Simulation summary

## rutile HfO2 (P42/mnm)
PBE0 results
calculated least direct gap: 6.42 eV
calculated band gap with spin-orbit coupling: 6.42 eV
density: 9.26 g/cm³
energy above competing phases: 34 meV/atom
measured: HfO2 (amorphous): band gap 5.7 eV (electron energy loss spectroscopy); HfO2 (monoclinic, P21/c): smallest direct gap 5.61 eV (powder, 300 K, diffuse reflectance); HfO2 (phase not stated): density 10.108 g/cm³ (X-ray diffraction)

## O4PuTl (P2_1/c)
HSE06 results
calculated least direct gap: 2.72 eV
calculated band gap with spin-orbit coupling: 2.08 eV